formula	space group	method	remark	result	lab value
RbCoF3	Pm-3m	B3LYP	-	a 4.177 Å	a = 4.127 Å (cubic perovskite)
dolerophanite (copper oxysulfate)	-	HSE06	-	a 9.448 Å; lattice parameter b 6.353 Å; c-axis length 7.797 Å; lattice parameter β 123.45 °	a = 9.355, b = 6.312, c = 7.628 Å (monoclinic dolerophanite, C2/m setting, x-ray diffraction, on the paper's own axes)
cadmium metasilicate (CdSiO3)	P21/c	rev-vdW-DF2	-	a 7.002 Å; lattice parameter b 7.319 Å; c-axis length 15.147 Å; lattice parameter β 94.75 °	a = 6.946, b = 7.256, c = 15.07 Å (on the paper's own axes)
B1 rubidium chloride	-	HSE06	-	a 6.660 Å	a = 6.6 Å
zirconium trisulfide (ZrS3)	P21/m	optB88-vdW	-	a 5.168 Å; lattice parameter b 3.646 Å; c-axis length 9.055 Å; lattice parameter β 97.05 °	a = 5.111, b = 3.618, c = 8.973 Å (powder XRD at room temperature, on the paper's own axes)
chalcopyrite lithium gallium telluride	-	MS2	-	a 6.329 Å; c-axis length 11.849 Å	a = 6.338, c = 11.701 Å (chalcopyrite, 300 K, powder XRD)
hcp zinc	-	PBE0	-	a 2.638 Å; c-axis length 5.050 Å	a = 2.659, c = 4.936 Å (hcp, 293 K)
Na2Be4(B2O5)(BO3)2	P1	GGA-PBE	-	a 8.913 Å; lattice parameter b 12.933 Å; c-axis length 15.389 Å; lattice angle α 89.98 °; lattice parameter β 89.97 °; γ 69.78 °	-
BiVO2(SeO3)2	P21/c	BLYP	it relaxed far from the starting structure	a 7.844 Å; lattice parameter b 7.264 Å; c-axis length 40.134 Å; lattice parameter β 90.91 °	-
orthorhombic palladium disulfide	-	r²SCAN	-	a 5.487 Å; lattice parameter b 5.576 Å; c-axis length 7.901 Å	a = 5.46, b = 5.541, c = 7.531 Å (powder, on the paper's own axes)
Bi2I4O13	P212121	B3LYP	-	a 6.024 Å; lattice parameter b 12.613 Å; c-axis length 17.163 Å	a = 5.683, b = 12.394, c = 16.849 Å (163 K, diffraction, on the paper's own axes)
YNiSi3	Cmmm	vdW-DF-cx	-	a 3.916 Å; lattice parameter b 20.927 Å; c-axis length 3.927 Å	a = 3.93, b = 21.021, c = 3.96 Å (single crystal, single-crystal X-ray diffraction, on the paper's own axes)
Heusler Co2MnSn	-	revPBE	-	a 6.027 Å	a = 6 Å (L2_1 full Heusler)
NiSO4·H2O	C2/c	r²SCAN	-	a 6.736 Å; lattice parameter b 7.682 Å; c-axis length 7.388 Å; lattice parameter β 116.92 °	a = 6.829, b = 7.605, c = 7.463 Å (monoclinic kieserite type (alpha), single crystal, 293 K, C2/c setting, single-crystal XRD, on the paper's own axes)
uranium trisilicide (USi3)	Pm-3m	r²SCAN+D4	-	a 4.008 Å	a = 4.035 Å (Cu3Au type)
Na3Si17	Fd-3m	B3LYP	-	a 14.890 Å	a = 14.717 Å (single crystal, X-ray diffraction from)
rock salt calcium telluride	-	r²SCAN+D4	-	a 6.354 Å	a = 6.348 Å (rock-salt)
NaH	Fm-3m	vdW-DF2	-	a 4.808 Å	a = 4.89 Å (rock salt)
lithium trivanadate (LiV3O8)	P21/m	PBE+D3	-	a 6.653 Å; lattice parameter b 3.556 Å; c-axis length 11.759 Å; lattice parameter β 104.40 °	-
PrLuSe3	Cmcm	rev-vdW-DF2	-	a 4.025 Å; lattice parameter b 13.028 Å; c-axis length 9.940 Å	a = 4.005, b = 12.996, c = 9.865 Å (single crystal, 193 K, single-crystal X-ray diffraction, on the paper's own axes)
Li2Pd3B	P4332	LAK	-	a 6.898 Å	a = 6.753 Å (filled β-Mn type)
spinel LiTi2O4	-	AM05	-	a 8.363 Å	a = 8.405 Å (spinel, powder X-ray diffraction)
TiNiSb	F-43m	LDA	-	a 5.816 Å	a = 5.872 Å (diffraction)
C1b MnNiSb	-	r²SCAN	-	a 5.890 Å	a = 5.93 Å (half-Heusler)